First-principles data

AgCuRu (space group P3m1) was studied in LDA (VWN), where its theoretical electronic band gap equals 0.0 eV.
Within rev-vdW-DF2, MgPb₃O₄ (space group P4mm) is found to have a theoretical electronic band gap of 1.7 eV.
CaMnF₄ (space group I4/mcm) (+2.4% isotropic strain within the (001) plane) was studied in DFT (r2SCAN), where its theoretical electronic band gap equals 3.1 eV.
SnMgO₂ (space group Pm) (at a pressure of 16 GPa) was studied in HSE06+D3(BJ), where its theoretical electronic band gap equals 1.2 eV.
LaAgCu (space group P6̄m2) was studied in DFT (PBE), where its theoretical electronic band gap equals 0.0 eV.
Within HSE06@PBE, HfSnO₄ (space group Cmmm) (+2% isotropic strain within the (001) plane) is found to have a theoretical electronic band gap of 4.0 eV.
Within GW (G0W0@PBE), RbYS₂ (space group R3̄m) (-1% isotropic strain within the (112̄0) plane) is found to have a theoretical electronic band gap of 3.8 eV. In experiments on RbYS2 (R-3m), the band gap is 4.04 eV (doped, band edge in photoluminescence excitation).
Within DFT (PBEsol), SrTiO₃ (space group P4mm) is found to have a theoretical electronic band gap of 1.8 eV. As measured, SrTiO3 (perovskite) has a band gap of 3.2 eV (approximate value).
half-Heusler ScPdSb (space group F-43m) was studied in GW (G0W0@PBE), where its theoretical electronic band gap equals 0.5 eV. Measurements on it find a band gap of 0.23 eV.
Within hybrid DFT (HSE06), Pb₃Se₂Te (space group P3̄m1) is found to have a theoretical electronic band gap of 1.0 eV.
Within PBE0@PBE, a two-dimensional crystal of Sb₂S₃ is found to have a theoretical electronic band gap of 1.8 eV.
LuScTaNbO₈ (space group P2) (+1.5% isotropic strain within the (010) plane) was studied in DFT (PBE), where its theoretical electronic band gap equals 3.5 eV.
Within DFT (PBEsol), WSSe (space group P3̄m1) (+1% isotropic strain within the (0001) plane) (remark: doubtful: the gap is so narrow that the bands may be crossed or inverted) is found to have a theoretical electronic band gap of 0.1 eV. Measurements on WSSe (P3m1) find an optical gap of 1.84 eV (film, 1 layer, photoluminescence band centre).
SnSSe (space group P3m1) was studied in GW (G0W0@PBE), where its theoretical electronic band gap equals 1.1 eV. In experiments on SnSSe (alloy, P-3m1), the band gap is 1.59 eV (nanostructure, diffuse reflectance).
Within BLYP, Pd₅PtGeSi₂ (space group Amm2) (lattice fixed to that of Pd₅NiGeSi₂) is found to have a theoretical electronic band gap of 0.0 eV.
Y₃CdAlS₇ (space group P6₃) (+1.5% equibiaxial strain in (0001), other strain components zero) was studied in DFT (PBEsol), where its theoretical electronic band gap equals 2.2 eV.